Calculated properties

(0001) Cu3Ni2SnZn4 surface (R3m, rhombohedral); r²SCAN (remark: on the Cu side of (0001), next to Cu); barrier to splitting gaseous H2 in r2SCAN: 0.6 eV; barrier to splitting adsorbed H2 in r2SCAN: 0.74 eV; transition-state energy for splitting H2 in r2SCAN: 0.60 eV
AsCa3CuSe2 (P63/mmc, hexagonal); r2SCAN+rVV10; density: 4.28 g/cm³; energy above competing phases: 4 meV/atom; cohesive energy: 4.49 eV/atom
BaO6PtTe (P312, trigonal); HSE; computed least direct gap: 4.04 eV; computed band gap with spin-orbit coupling: 3.85 eV; density: 6.68 g/cm³; energy above competing phases: -66 meV/atom
Na2NiO4Zn (P2/c, monoclinic); HSE; computed band gap: 2.51 eV
(101) As2MgNi4 surface (P42/mnm, tetragonal), without spin polarization; r²SCAN; surface energy: 1.27 J/m2
I12Mg7Te (R-3, rhombohedral); r2SCAN+rVV10; magnetic moment: 0.00 μB/atom
λ-tantala (Pbam, orthorhombic); r²SCAN; density: 8.50 g/cm³; energy above competing phases: 21 meV/atom; cohesive energy: 7.33 eV/atom [expt.: Ta2O5 (phase not stated): density 8.2 g/cm³ (given as specific gravity), cohesive energy 7.16 eV per atom (atomization enthalpy at 298 K, from measured heats, thermochemical cycle)]
beryllium telluride (Pnma, orthorhombic); HSE06+D3; magnetic moment: 0.00 μB/atom
chalcopyrite-type CuN2P; r2SCAN+rVV10; magnetic moment: 0.00 μB/atom
(110) LaMn2Ni3 surface (Cmmm, orthorhombic); r²SCAN; adsorption energy of whole N2 in r2SCAN: -1.80 eV
(110) Ge2MnO6 surface (P42/mnm, tetragonal); r²SCAN; semilocal ionisation energy: 8.08 eV; semilocal electron affinity: 6.35 eV
Cs12HfSiTe2F16 (P4/mmm); r2SCAN+rVV10; formation energy: -3.00 eV/atom
Ga2InSe3 (P-31m, trigonal); the study of doping limits (r2SCAN+rVV10, against HSE06's band edges); n-type doping limit below the conduction-band bottom: -0.11 eV
Mg3Se2S (Cc); HSEsol; magnetic moment: 0.00 μB/atom
(11-23) BaBi24Pd7Rh surface (R3, rhombohedral); r2SCAN+rVV10; surface energy: 0.71 J/m2
As3Se6Y7 (R-3, rhombohedral); HSE; computed least direct gap: 1.93 eV; computed band gap with spin-orbit coupling: 0.85 eV
Cs2Ge15Ni33 (P4/mmm, tetragonal); r2SCAN+rVV10; volume: 13.1 Å³/atom
F9NaO3Rb4TiW (Pm, monoclinic); r²SCAN; magnetic moment: 0.00 μB/atom
Si3Y (P-6m2, hexagonal); r2SCAN+rVV10; bulk modulus: 88 GPa
(110) InMgNiPd surface (F-43m, cubic); r²SCAN (remark: on (110), next to Ni); energy of H2's fragments side by side in r2SCAN: -0.54 eV
As8B48Ni (Cm, monoclinic), point defect H_{i}; the study of a defect (r2SCAN, against HSE06's band edges); defect's formation energy in mid-gap, under the growth that favours it: 1.90 eV
ScW4N6 (P-31m); r²SCAN; formation energy: -0.81 eV/atom
ZrN (P63/mmc), no spin; r2SCAN+rVV10; volume: 12.0 Å³/atom [expt.: ZrN (Fm-3m): volume 11.99 Å³/atom (diffraction)]
Ag5O6Tl2 (P-31m, trigonal); r²SCAN; shear modulus: 13 GPa; Young's modulus: 36 GPa